Calculated properties

hybrid DFT (HSE06) gives the bismuth scandium iron oxide Bi₂ScFeO₆ in R3, rhombohedral (1/1 superlattice) a largest spin moment on one atom of 4.202 μB.

PBE+D3(BJ) gives a freestanding sheet of manganese bismuth telluride MnBi₂Te₄ (bilayer, parallel stacking, Te over Te) a largest spin moment on one atom of 4.059 μB and a binding energy of the two layers of 0.245 J/m².

LDA+U predicts that the cesium vanadium bromide CsVBr₃ in P6₃/mmc, hexagonal (remark: not the ground state) has a largest spin moment on one atom of 2.701 μB. As measured, it has an ordered moment of 1.87 μB (for V, at a low temperature, by neutron scattering).

hybrid DFT (HSE06) gives the potassium lanthanum ruthenium oxide KLaRu₂O₆ in P4/mmm, tetragonal (remark: doubtful) a largest spin moment on one atom of 1.399 μB.

DFT (PBE) gives Heusler Co2FeGe in Fm-3m a largest spin moment on one atom of 2.846 μB.

DFT (PBE) gives α-FeSO₄ a largest spin moment on one atom of 3.614 μB. Measurements on it find an ordered moment of 4.1 μB (orthorhombic, for Fe, 4.2 K).

DFT (r2SCAN) predicts that Sr2MnWO6 in Fm-3m has a largest spin moment on one atom of 3.700 μB. In the lab, Sr2MnWO6 (P21/c) shows an ordered moment of 4.54 μB (for Mn, 2.4 K, neutron powder diffraction).

PBE+D3(BJ) gives a sheet of NiBr2 (two layers, parallel, Br over a deeper Br) a largest spin moment on one atom of 1.369 μB and a binding energy of the two layers of 0.243 J/m².